DFT results

Experimentally, LaPd2Sb2 (P4/nmm) has a = 4.568, c = 10.266 Å (polycrystal). At the PBEsol level, LaPd2Sb2 in P4/nmm shows a lattice constant a of 4.627 Å, a lattice parameter c of 10.40 Å, a mass per unit volume of 8.877 g/cm3, an average nearest-neighbor distance of 2.779 Å and a min. internuclear distance of 2.578 Å.
Measurements on CaMg2 (P63/mmc) find a = 6.239, c = 10.146 Å (hexagonal). At the PBEsol level, hexagonal Laves phase CaMg₂ shows a lattice constant a of 6.229 Å, a lattice parameter c of 9.863 Å, a mass per unit volume of 1.778 g/cm3, an average nearest-neighbor distance of 3.226 Å and an average bond length from Ca to its 16 closest atoms of 3.653 Å.
At the PBEsol level, Ir substituting for Pt (next to 4 Co and 8 Cu) in Co3Pt2Cu3 in P4mm (12.5% Ir) shows a lattice constant a of 3.648 Å, a lattice parameter c of 7.240 Å, a doped-site bond distance d_avg, averaged over the 12 nearest neighbours of 2.574 Å and a change in average atomic volume of -0.170 %.
According to r2SCAN, Ta₂NbC₃ in P6̄m2 has a lattice constant a of 3.711 Å and a lattice parameter c of 13.21 Å.
According to PBEsol, the Cu_Zn defect (site 1 of 5) in HgZn₅S₃Se₃ in P3m1 (substitution level 1/15) has a lattice constant a of 3.928 Å, a lattice parameter c of 19.45 Å, a doped-site bond distance d_avg, averaged over the 4 nearest neighbours of 2.370 Å and a change in average atomic volume of -0.743 %.
At the r2SCAN level, the Mn_Zn defect (site 3 of 3) in ordered Mg₀.₂₅Zn₀.₇₅O in P3m1 (substitution level 1/12) shows a lattice constant a of 3.259 Å, a lattice parameter c of 10.39 Å, a doped-site bond distance d_avg, averaged over the 4 nearest neighbours of 2.039 Å and a change in average atomic volume of 0.713 %.
According to PBE, CdZn5S5Se in P3m1 has a lattice constant a of 3.934 Å and a lattice parameter c of 19.41 Å.
According to PBEsol, the In_Ga defect (site 3 of 4) in ordered GaSb₀.₂₅As₀.₇₅ in P3m1 (substitution level 1/16) has a lattice constant a of 4.110 Å, a lattice parameter c of 13.52 Å, a doped-site bond distance d_avg, averaged over the 4 nearest neighbours of 2.646 Å and a change in average atomic volume of 1.292 %.
At the PBEsol level, ordered Cd₀.₂Hg₀.₈S₀.₈Te₀.₁Se₀.₁ in Pm shows a lattice constant a of 7.308 Å, a b of 4.208 Å, a lattice parameter c of 17.43 Å, a mass per unit volume of 7.173 g/cm3, an average nearest-neighbor distance of 2.558 Å and a conventional unit cell angle β of 98.03 deg.
According to PBEsol, the Pd_Ni defect (next to 4 Al and 10 Ni) in Ni₃Al₂ in P4/mmm (substitution level 1/24) has a lattice constant a of 2.876 Å, a lattice parameter c of 13.97 Å, a doped-site bond distance d_avg, averaged over the 14 nearest neighbours of 2.651 Å and a change in average atomic volume of 1.036 %.
At the PBE level, Mg₃Cd₃SeTe₅ in P3m1 shows a lattice constant a of 4.587 Å and a lattice parameter c of 22.46 Å.
Experiment gives InN (F-43m) a = 4.98 Å (cubic, 300 K) and a density of 6.97 g/cm³ (cubic, X-ray). According to PBE, InN in F-43m has a lattice constant a of 5.052 Å, a mass per unit volume of 6.638 g/cm3, an average nearest-neighbor distance of 2.187 Å and an average bond length from In to its 4 closest atoms of 2.187 Å.
At the PBE level, the Ta_Sc defect in ScNi₂ in Fd3̄m (substitution level 1/8) shows a lattice constant a of 6.898 Å, a doped-site bond distance d_avg, averaged over the 16 nearest neighbours of 2.861 Å and a change in average atomic volume of -0.860 %.
According to PBEsol, Sc3InAlN5 in I4mm has a lattice constant a of 3.150 Å, a lattice parameter c of 22.23 Å, a mass per unit volume of 5.220 g/cm3, an average nearest-neighbor distance of 2.130 Å and a min. internuclear distance of 2.021 Å.
According to PBEsol, the Ba_Rb defect in RbAgF₃ in I4/mcm (substitution level 1/6) has a lattice constant a of 6.191 Å, a lattice parameter c of 8.681 Å, a doped-site bond distance d_avg, averaged over the 12 nearest neighbours of 2.964 Å and a change in average atomic volume of 1.409 %.
At the PBEsol level, Hf substituting for Ti in TiSiC2 in R3m (under -1% of biaxial strain in the (0001) plane (on the ordered crystal's own axes), 1 in 16) shows a lattice constant a of 3.138 Å, a lattice parameter c of 16.14 Å, a doped-site bond distance d_avg, averaged over the 4 nearest neighbours of 2.107 Å and a change in average atomic volume of 0.398 %.
According to PBE+D3(BJ), the Sb_V defect in MoVS₄ in P6̄m2 (substitution level 1/4) has a lattice constant a of 3.207 Å, a lattice parameter c of 11.82 Å, a doped-site bond distance d_avg, averaged over the 6 nearest neighbours of 2.537 Å and a change in average atomic volume of 4.193 %.
At the PBE level, GaIn₂AsSb₂ in P3m1 shows a lattice constant a of 4.490 Å and a lattice parameter c of 11.01 Å.
According to r2SCAN, the In_Zn defect (site 2 of 2) in Zn₂HfSnO₆ in R3 (substitution level 1/8) has a lattice constant a of 5.324 Å, a lattice parameter c of 14.26 Å, a doped-site bond distance d_avg, averaged over the 3 nearest neighbours of 2.115 Å and a change in average atomic volume of 2.374 %.
Experiment gives ZrMo2O8 (monoclinic, C2/c) a density of 4.771 g/cm³ (powder, X-ray density, X-ray diffraction). At the PBE+D3(BJ) level, ZrMo₂O₈ in P3̄m1 shows a lattice constant a of 5.924 Å, a lattice parameter c of 5.828 Å, a mass per unit volume of 3.853 g/cm3, an average nearest-neighbor distance of 1.792 Å and an average bond length from Mo to its 4 closest atoms of 1.775 Å.
According to PBE, the Ga_Zn defect in ordered Mg₀.₅Zn₀.₅O in R3̄m (substitution level 1/7) has a lattice constant a of 3.060 Å, a lattice parameter c of 14.90 Å, a doped-site bond distance d_avg, averaged over the 6 nearest neighbours of 2.118 Å and a change in average atomic volume of 1.819 %.
According to PBE, TaWAs₄ in Cm has a lattice constant a of 9.315 Å, a b of 3.386 Å and a lattice parameter c of 7.782 Å.
At the r2SCAN level, the Mo_Nb defect (site 1 of 3) in TaNb₂P₃ in C2 (x_Mo = 12.5%) shows a lattice constant a of 4.702 Å, a b of 11.38 Å, a lattice parameter c of 7.431 Å, a doped-site bond distance d_avg, averaged over the 6 nearest neighbours of 2.506 Å and a change in average atomic volume of -0.907 %.
According to PBE, GeSi₅ in P3m1 has a lattice constant a of 3.897 Å and a lattice parameter c of 9.537 Å.
According to r2SCAN, HfZrN in Cmmm has a lattice constant a of 7.530 Å, a b of 7.666 Å and a lattice parameter c of 3.275 Å.
According to PBE, Al3PAs2 in Imm2 has a lattice constant a of 4.001 Å, a b of 11.99 Å, a lattice parameter c of 5.651 Å, a mass per unit volume of 3.206 g/cm3, an average nearest-neighbor distance of 2.419 Å and a min. internuclear distance of 2.389 Å.
At the PBE level, the Fe_Ni defect in ullmannite NiSbS (substitution level 1/8) (remark: doubtful) shows a lattice constant a of 5.939 Å, a doped-site bond distance d_avg, averaged over the 6 nearest neighbours of 2.424 Å and a change in average atomic volume of -0.890 %.
At the PBEsol level, the O_N defect in LiCNS in P6₃mc (x_O = 12.5%) shows a lattice constant a of 4.152 Å, a lattice parameter c of 10.79 Å, an average distance from the dopant atom to the nearest neighboring atom of 1.210 Å and a change in average atomic volume of -0.717 %.
At the PBE level, the As_S defect in ordered CdS₀.₅Se₀.₅ in P3m1 (substitution level 1/9) shows a lattice constant a of 4.298 Å, a lattice parameter c of 7.029 Å, a doped-site bond distance d_avg, averaged over the 4 nearest neighbours of 2.616 Å and a change in average atomic volume of 0.647 %.
At the r2SCAN level, GeSi2C2Sn in P3m1 shows a lattice constant a of 3.499 Å and a lattice parameter c of 8.802 Å.
At the PBEsol level, ordered YSc₁.₅Al₀.₅N₃ in Cm shows a lattice constant a of 10.62 Å, a b of 3.198 Å and a lattice parameter c of 9.341 Å.
At the rVV10 level, the Hf_Pa defect in PaCl₅ in C2/c (x_Hf = 16.7%) shows a lattice constant a of 7.751 Å, a b of 11.15 Å, a lattice parameter c of 8.428 Å, a doped-site bond distance d_avg, averaged over the 7 nearest neighbours of 2.558 Å and a change in average atomic volume of -1.918 %.